HfWSiPd (Pmmm) (at 2.5 gigapascals) was studied in SevenNet-l3i5 (machine-learned potential) (remark: doubtful: it relaxed to a cell whose proportions differ from the given one's by over 8%; without LO-TO splitting), where its highest zone-center phonon frequency equals 260 cm⁻¹.

YSc4AlN6 (P4mm) was studied in PET-OMat-S (machine-learned potential) (remark: without LO-TO splitting), where its highest zone-center phonon frequency equals 753 cm⁻¹.

Within GGA-PBE, KNaPt4Se3S3 (Cm) (+0.8% biaxial strain in the (001) plane) (remark: doubtful) is found to have a mean electron effective mass of 0.41 electron masses.

Within RPBE, Cu3Co3La2 (Pmmm) (ε_biax = +1.2% in the (001) plane) (remark: doubtful) is found to have a density of states within about 0.2 eV of the Fermi level of 0.661 states/eV per atom.

Within GGA-PBEsol, wurtzite AlSb (P63mc) (-0.5% biaxial strain in the (11-20) plane) is found to have a lowest optical phonon at the zone centre (negative if imaginary) of 42.72 cm⁻¹.

ordered Si0.125Ge0.875 (P-43m) ((111) in-plane biaxial strain of +1.6%, no out-of-plane cell relaxation) was studied in PET-OMAD-S (machine-learned potential) (remark: without LO-TO splitting), where its highest zone-center phonon frequency equals 361 cm⁻¹.

Mn3VO8 (R-3m) (uniaxial strain ε = +1.5% along [11-20]) was studied in DFT-LDA (remark: doubtful: the average over energy may be far from the value at the Fermi level itself, and can even change the other way), where its spin polarisation near the Fermi level equals 8.94 %.

Nb2SrBaO6 (P4/mmm) was studied in SCAN, where its density of states within about 0.2 eV of the Fermi level equals 0.256 states/eV per atom.

HgMgTm4S8 (F-43m) was studied in DFT-LDA, where its largest spin moment on one atom equals 1.595 μB.

Within GFN1-xTB (tight binding), SnSi3Ge4 (R3m) (-2.4% biaxial strain in the (10-10) plane) is found to have a volume of 24 Å³ per atom.

H2CdGeO4 (Pm) was studied in GGA-PBEsol, where its bulk modulus equals 138 GPa.

PbAlBa (P-6m2) was studied in PET-MAD-S 1.6 (machine-learned potential), where its bulk modulus equals 36 GPa.

Within rev-vdW-DF2, W2O3Se3 (Cmm2) is found to have a calculated band gap of 0.0 eV.

Within r²SCAN, LaB6 (Pm-3m) (-2% biaxial strain in the (111) plane) is found to have a volume of 10 Å³ per atom. As measured, unstrained LaB6 (Pm-3m) has a volume of 10.26 Å³/atom (diffraction).

ordered TiSe0.5S0.5 (P-6m2) was studied in GGA-PBE, where its formation energy equals -1.3 eV per atom.

AgCu3Br4 (P-43m) (ε_biax = +1% in the (001) plane) was studied in GGA-PBE, where its density equals 5.012 g/cm³, its mean distance to the nearest neighbour equals 2.529 Å, its shortest distance from Ag to its first shell of neighbours equals 2.709 Å, its longest distance from Ag to its first shell of neighbours equals 2.709 Å and its strain normal to the (001) plane equals -1.553 %.